When Mg5Cd [Amm2, no. 38] is calculated with rMS-RPBEl, the mean atomic volume is 22.7 Å^3/atom.
When CsNbN2 [Fd-3m] is calculated with r²SCAN, the mean atomic volume is 22.0 Å^3/atom.
We ran GGA-PBEsol on NiPd2CuSn4 [C2/m, no. 12] (under uniaxial strain of +2.4% in the [001] direction) and found that its mean atomic volume is 18.7 Å^3/atom.
We ran GGA-PBEsol on W5Mo4 [I4/mmm, no. 139] (under uniaxial strain of +3% in the [110] direction) and found that its mean atomic volume is 15.8 Å^3/atom.
We ran r2SCAN+SOC on Y2Sn3 [Cmcm, no. 63] and found that its mean atomic volume is 28.3 Å^3/atom.
We ran r²SCAN on InBr [Cmcm] (-4.5% biaxial strain in the (010) plane) and found that its mean atomic volume is 31.0 Å^3/atom. Measurements on unstrained InBr (Cmcm) find a volume of 32.67 Å³/atom (diffraction).
We ran r²SCAN on HfSeBr2 [R3m, no. 160] and found that its mean atomic volume is 31.0 Å^3/atom.
We ran SCAN+rVV10 on scandium niobate [I4_1/a, no. 88] and found that its mean atomic volume is 10.8 Å^3/atom.